Calculated properties

cubic titanium carbide (TiC) (Fm-3m, cubic), at the lattice parameters of VC by rev-vdW-DF2 (remark: without LO-TO splitting) -> top zone-centre optical mode 641 cm-1
ZnGeN2 (P3m1), +2.4% uniaxial strain along [11-20], other dimensions held by PET-OMAD-S (machine-learned potential) (remark: without LO-TO splitting) -> top zone-centre optical mode 743 cm-1; vs experiment: unstrained ZnGeN2 (Pna21): highest zone-centre phonon 785.9 cm⁻¹ (single crystal, polarized micro-Raman)
monoclinic Co3Fe (C2/m, monoclinic) by EAM (force field) (remark: without LO-TO splitting) -> top zone-centre optical mode 307 cm-1
tetragonal magnesium titanate (MgTiO3) (I4/mcm, tetragonal) by GGA-PBE (remark: without LO-TO splitting) -> top zone-centre optical mode 860 cm-1; vs experiment: MgTiO3 (R-3): highest zone-centre phonon 714 cm⁻¹ (powder, 293 K, Raman spectroscopy)
orthorhombic In2B2P3As (Pmm2, orthorhombic) by PET-MAD-S 1.6 (machine-learned potential) (remark: without LO-TO splitting) -> top zone-centre optical mode 648 cm-1
trigonal magnesium antimonide (Mg3Sb2) (P-3m1, trigonal), biaxial ε_∥ = +0.5%, (11-20) plane by r²SCAN (remark: without LO-TO splitting) -> top zone-centre optical mode 250 cm-1
tetragonal Zn2SeTe (P-4m2, tetragonal) by MACE-MPA-0+D3(BJ) (machine-learned potential) (remark: without LO-TO splitting) -> top zone-centre optical mode 195 cm-1
cubic Zn2C (Fm-3m, cubic) by MACE-MPA-0 (machine-learned potential) (remark: without LO-TO splitting) -> top zone-centre optical mode 205 cm-1
anatase titanium dioxide (I4_1/amd, tetragonal), ε_biax = -3% in the (100) plane, all other strains zero by GGA-PBEsol (remark: without LO-TO splitting) -> top zone-centre optical mode 708 cm-1; vs experiment: unstrained TiO2 (anatase, I41/amd): highest zone-centre phonon 639 cm⁻¹ (powder, Raman)
orthorhombic TiTaC2 (Pmmn, orthorhombic), [001], [100] shear strain component = +3% by PET-MAD-S 1.6 (machine-learned potential) (remark: without LO-TO splitting) -> top zone-centre optical mode 659 cm-1
zinc-blende GaAs (F-43m), +2% biaxial strain in the (110) plane by Tersoff (force field) (remark: without LO-TO splitting) -> top zone-centre optical mode 338 cm-1; vs experiment: unstrained GaAs (F-43m): highest zone-centre phonon 269.1 cm⁻¹ (polycrystal, 295 K, micro-Raman)
MoSTe (R3m), -2.4% biaxial strain in the (0001) plane, other dimensions held by rev-vdW-DF2 (remark: without LO-TO splitting) -> top zone-centre optical mode 415 cm-1
hexagonal tungsten disulfide (WS2) (P6_3/mmc, hexagonal), +1% strain applied along the [11-20] axis by PBE+D3(BJ) (remark: without LO-TO splitting) -> top zone-centre optical mode 436 cm-1; vs experiment: WS2 (P63/mmc): highest zone-centre phonon 438 cm⁻¹ (at 300 K, by infrared reflectance, on a pressed pellet)
mercuric chloride (HgCl2), 2D slab by GGA-PBE (remark: without LO-TO splitting) -> top zone-centre optical mode 207 cm-1
cubic Au2AgCu (Fm-3m, cubic) by PET-OMat-S (machine-learned potential) (remark: without LO-TO splitting) -> top zone-centre optical mode 156 cm-1
trigonal CuBe2As2 (P-3m1, trigonal) by DFT-LDA (remark: without LO-TO splitting) -> top zone-centre optical mode 465 cm-1
LaScAl2O6 (R32) by GGA-PBE (remark: without LO-TO splitting) -> top zone-centre optical mode 734 cm-1
cubic LaZn (Pm-3m, cubic), at the lattice parameters of YZn by CHGNet 0.3.0 (machine-learned potential) (remark: without LO-TO splitting) -> top zone-centre optical mode 119 cm-1
GaSe, sheet by GGA-PBE (remark: without LO-TO splitting) -> top zone-centre optical mode 294 cm-1
rhombohedral B2NP (R3m, rhombohedral), biaxial ε_∥ = -2.4%, (0001) plane by DFT-LDA (remark: without LO-TO splitting) -> top zone-centre optical mode 1016 cm-1
orthorhombic Sn3Si5 (Cmm2, orthorhombic) by GGA-PBEsol (remark: without LO-TO splitting) -> top zone-centre optical mode 428 cm-1
cubic yttrium trialuminide (YAl3) (Fm-3m, cubic) by r²SCAN (remark: without LO-TO splitting) -> top zone-centre optical mode 260 cm-1
MgZnO2 (Cmmm), -1.6% biaxial strain in the (001) plane by PBE+D3 (remark: without LO-TO splitting) -> top zone-centre optical mode 602 cm-1
orthorhombic KBiSn2O6 (Amm2, orthorhombic) by SevenNet-l3i5 (machine-learned potential) (remark: without LO-TO splitting) -> top zone-centre optical mode 709 cm-1